According to DFT (PBEsol), La2MnAlO6 in P4/mmm (external pressure of 5 GPa) has a cell volume per atom of 10.8 Å³ per atom. At the DFT (PBE) level, CoNiCuSn in P2_1/m (uniaxially strained by -1.5% along [001]) shows a density of states within about 0.2 eV of the Fermi energy of 0.964 states/eV per atom, a spin polarisation near the Fermi level of -49.09 %, a maximum atom-resolved spin moment of 1.215 μB, a strain energy of 1.416 meV/atom and an applied uniaxial stress (σ > 0 for tension) of -2.323 GPa. At the DFT (PBE) level, ZnSiN2 in P3m1 (+3% isotropic strain within the (11-20) plane) shows a lowest ω_opt(Γ) (< 0 if imaginary) of 163.4 cm⁻¹. According to DFT (PBEsol), 15R-SiC (+0.5% isotropic strain within the (0001) plane) has a me* of 0.34 mₑ. When unstrained SiC (15R, R3m) is measured, the electron mass is 1 m_e. At the PET-MAD-S 1.6 (machine-learned potential) level, AlB3N4 in P3m1 (+2% equibiaxial strain in (11-20), other strain components zero) shows a strain energy of 14.16 meV/atom and a direction-averaged in-plane stress σip (positive for tension) of 15.45 GPa. According to PBE+U, GdTi4Cu8 in I4/mmm has a maximum atom-resolved spin moment of 7.000 μB. At the DFT (PBEsol) level, Cs6ZnSnS6 in Cm (+1.2% isotropic strain within the (100) plane) shows a cell volume per atom of 35.9 Å³ per atom. According to vdW-DF-C09, BiSe in P6_3mc has a cell volume per atom of 31.0 Å³ per atom. As measured, BiSe (Fm-3m) has a volume of 26.87 Å³/atom (diffraction). At the DFT (PBE) level, MgCdZn3Te5 in R3m shows a cell volume per atom of 31.8 Å³ per atom. According to r²SCAN+rVV10, HfSnS4 in P-4m2 (remark: doubtful) has a density of states within about 0.2 eV of the Fermi energy of 0.063 states/eV per atom. According to BLYP, Pb3Ta2O8 in C2 has a calculated direct gap Eg,dir of 3.229 eV. According to PBE+D3(BJ), BiPSeTe2 in R3m has a heat of formation of -0.06 eV/atom. According to DFT (PBE), Ba2SrZr2SnO9 in P3m1 (-2% isotropic strain within the (0001) plane) (remark: doubtful) has a strain energy of 11.14 meV/atom. According to DFT (PBEsol), ZnGeN2 in P3m1 has a cell volume per atom of 11.6 Å³ per atom. In experiments on ZnGeN2 (Pna21), the volume is 11.40 Å³/atom (diffraction). At the DFT-LDA level, ordered PbS0.5Se0.5 in P4/mmm shows a K0 of 61 GPa. According to DFT (PBEsol), L12 AuCu3 in Pm-3m has a density of states within about 0.2 eV of the Fermi energy of 0.293 states/eV per atom and an avg. Fermi velocity vF of 8.555 10⁵ m/s. According to r2SCAN meta-GGA, Sr2HfSnO6 in C2/m has a heat of formation of -3.14 eV/atom. According to DFT (PBE), GaAlO3 in R32 (ordered R32 structure with 71% unlike-atom pairs) (remark: doubtful: it includes the strain energy of another functional's geometry) has a heat of formation of -2.35 eV/atom. According to DFT (PBEsol), Pd2NCl in P-4m2 has a G_Hill of 24.46 GPa, an isotropic Young's modulus in the Voigt–Reuss–Hill (VRH) scheme of 68.84 GPa, an elastic stiffness constant C11 of 183.1 GPa, an elastic stiffness constant C12 of 57.42 GPa, an elastic stiffness constant C13 of 104.3 GPa and an elastic stiffness constant C33 of 262.6 GPa. At the DFT (PBE) level, LuH2Cl in P6/mmm shows a lowest ω_opt(Γ) (< 0 if imaginary) of 37.83 cm⁻¹. According to TPSS, Ga5AlAs6 in Cm (remark: doubtful: it includes the strain energy of another functional's geometry) has a heat of formation of -0.35 eV/atom. At the DFT (PBE) level, a free-standing 2D crystal of TiSe2 (+1% in-plane biaxial strain) shows a calculated band gap of 0.00 eV. According to DFT (PBEsol), Ba2FeTaO6 in P4/mmm (+3% biaxial strain in the (001) plane) (remark: not the ground state) has a density of states within about 0.2 eV of the Fermi energy of 0.229 states/eV per atom, a spin polarisation near the Fermi level of -49.98 % and a maximum atom-resolved spin moment of 3.644 μB. At the vdW-DF2 level, HfO2 in P4_2/nmc (uniaxially strained by -0.8% along [100]) shows a strain energy of 0.294 meV/atom and an applied uniaxial stress (σ > 0 for tension) of -1.438 GPa. According to GFN1-xTB (tight binding), body-centered cubic Ag has a structural energy difference ΔE relative to the hcp phase of 34.08 meV/atom. According to GW (G0W0@PBE), zinc-blende Si0.5Ge0.5 (+1.6% equibiaxial strain in (110), other strain components zero) has a calculated band gap of 0.94 eV. As measured, Si0.5Ge0.5 (alloy, amorphous) has an optical gap of 1.43 eV (film, hydrogenated a-Si,Ge:H, about 50 at.% Ge, magnetron sputtered, Tauc plot). At the DFT (PBE) level, ZnCNi3 in Pm-3m shows a density ρ of 7.862 g/cm³, an avg. NN distance rNN of 2.041 angstrom, a unit cell dimension a of 3.769 angstrom and an average nearest-neighbor distance at the 12-coordinate Zn site of 2.665 angstrom. At the rev-vdW-DF2 level, Ge2Ga2Se5 in P-3m1 (external pressure of 4 GPa) shows a relative volume change of -7.031 %. At the DFT (PBEsol) level, Ag6Cl5I in Cmmm shows a reciprocal of the direction-averaged inverse hole effective mass of 0.482 mₑ. According to DFT-LDA, Mo2Ni in Fm-3m (external pressure of 3 GPa) has a cell volume per atom of 14.8 Å³ per atom. At the vdW-DF-cx level, BaNi2P2O8 in R-3 shows a maximum atom-resolved spin moment of 1.546 μB. When BaNi2P2O8 (R-3) is measured, the ordered moment is 2 μB (for Ni, 4.2 K, neutron diffraction). According to DFT (PBEsol), Mg3CdZn2Se6 in P3m1 has a cell volume per atom of 25.7 Å³ per atom.